Simulation summary

With r2SCAN, we obtain for beta-LiAl (space group Fd-3m) (+2% biaxial strain in the (001) plane, other dimensions held) an electron-phonon resistivity at 300 K of 39 μΩ·cm. In experiments on unstrained LiAl (NaTl type, Fd-3m), the resistivity is 10 μΩ cm (approximate value).
Calculations on hexagonal palladium(II) selenide (space group P6_3/mmc, no. 194) with r2SCAN yield an electron-phonon resistivity at 300 K of 42 μΩ·cm.
With r2SCAN, we obtain for antiperovskite InSc3N an electron-phonon resistivity at 300 K of 21 μΩ·cm.
Calculations on L12 hafnium trialuminide with r2SCAN yield an electron-phonon resistivity at 300 K of 8 μΩ·cm. In experiments on HfAl3 (I4/mmm), the resistivity is 16.8 μΩ cm (293 K).
Calculations on hexagonal niobium diboride (+2% [11-20] uniaxial strain) with r2SCAN yield an electron-phonon resistivity at 300 K of 10 μΩ·cm. In experiments on unstrained NbB2 (P6/mmm), the resistivity is 12 μΩ cm (298 K, probably sintered sample).
Calculations on hexagonal close-packed rhenium (at 2.5 GPa) with r2SCAN yield an electron-phonon resistivity at 300 K of 15 μΩ·cm. In the lab, Re (hexagonal, P63/mmc) at ambient pressure shows a resistivity of 19.3 μΩ cm (298 K).
With PBEsol, we obtain for CrB-type nickel monoboride (at 12 GPa) an electron-phonon resistivity at 300 K of 9 μΩ·cm. In the lab, NiB (Cmcm) at ambient pressure shows a resistivity of 50 μΩ cm (298 K).
With PBEsol, we obtain for Zr2Ag (space group I4/mmm) an electron-phonon resistivity at 300 K of 27 μΩ·cm.
Calculations on B2 CdSc with PBEsol (remark: doubtful) yield an electron-phonon resistivity at 300 K of 22 μΩ·cm.
Calculations on tetragonal W2TaNb (space group P4/mmm, no. 123) with PBEsol yield an electron-phonon resistivity at 300 K of 5 μΩ·cm.
Calculations on L12 AlZr3 (at 4 GPa) with r2SCAN yield an electron-phonon resistivity at 300 K of 33 μΩ·cm. Measurements on AlZr3 (Pm-3m) at ambient pressure find a resistivity of 93 μΩ cm (293 K).
With r2SCAN, we obtain for Y2C (space group R-3m) (at 6 GPa) an electron-phonon resistivity at 300 K of 57 μΩ·cm. Experimentally, Y2C (R-3m) at ambient pressure has a resistivity of 446 μΩ cm (293 K).
Calculations on cubic In2Na (space group Fd-3m, no. 227) with r2SCAN yield an electron-phonon resistivity at 300 K of 33 μΩ·cm.
Calculations on LiPd (space group P-6m2) with PBEsol (remark: doubtful) yield an electron-phonon resistivity at 300 K of 4 μΩ·cm.
With PBEsol, we obtain for TiNbMoC2 (space group R3m) an electron-phonon resistivity at 300 K of 20 μΩ·cm.
Calculations on TiAgAl2 (space group P-6m2) with PBEsol yield an electron-phonon resistivity at 300 K of 23 μΩ·cm.
Calculations on trigonal Zr2HfN3 (space group P-3m1, no. 164) with r2SCAN yield an electron-phonon resistivity at 300 K of 17 μΩ·cm.
Calculations on rock-salt scandium monosulfide with r2SCAN yield an electron-phonon resistivity at 300 K of 34 μΩ·cm. In experiments on ScS (Fm-3m), the resistivity is 20 μΩ cm (300 K).
Calculations on tetragonal ZrTaC2 (space group P-4m2, no. 115) with r2SCAN yield an electron-phonon resistivity at 300 K of 18 μΩ·cm.
Calculations on trigonal TaTiCN (space group P3m1, no. 156) with PBEsol yield an electron-phonon resistivity at 300 K of 23 μΩ·cm.
With PBEsol, we obtain for rutile ruthenium dioxide an electron-phonon resistivity at 300 K of 40 μΩ·cm. In the lab, it shows a resistivity of 50 μΩ cm (approximate value).
Calculations on L12 Pt3Y (space group Pm-3m, no. 221) (+2% equibiaxial strain in (001), other strain components zero) with PBEsol yield an electron-phonon resistivity at 300 K of 17 μΩ·cm.
Calculations on MoVN2 (space group P-6m2) (on the lattice of NbVN2) with PBEsol yield an electron-phonon resistivity at 300 K of 16 μΩ·cm.
Calculations on GaTi2C MAX phase (in the Ti2AlC lattice) with PBEsol yield an electron-phonon resistivity at 300 K of 14 μΩ·cm.
With PBEsol, we obtain for B2 ruthenium monosilicide an electron-phonon resistivity at 300 K of 4 μΩ·cm.
With PBEsol, we obtain for α-hafnium (sheared by +4.5% between the [0001] and [11-20] axes) an electron-phonon resistivity at 300 K of 34 μΩ·cm. In the lab, unstrained Hf (hcp, P63/mmc) shows a resistivity of 29.6 μΩ cm.
Calculations on hexagonal AlCu (space group P6_3/mmc, no. 194) with PBEsol yield an electron-phonon resistivity at 300 K of 9 μΩ·cm. Measurements on AlCu (body-centered orthorhombic) find a resistivity of 11.4 μΩ cm.
With PBEsol, we obtain for tetragonal W2TaCu (space group P4mm, no. 99) an electron-phonon resistivity at 300 K of 15 μΩ·cm.
Calculations on alpha-tungsten carbide with PBEsol yield an electron-phonon resistivity at 300 K of 11 μΩ·cm. In the lab, it shows a resistivity of 20 μΩ cm (298 K).
Calculations on ZrHfCN (space group P4/mmm) with PBEsol yield an electron-phonon resistivity at 300 K of 12 μΩ·cm.
With r2SCAN, we obtain for NbWMoNi (space group F-43m) (remark: doubtful) an electron-phonon resistivity at 300 K of 61 μΩ·cm.
With PBEsol, we obtain for tetragonal Mo2Ta (space group I4/mmm, no. 139) an electron-phonon resistivity at 300 K of 4 μΩ·cm.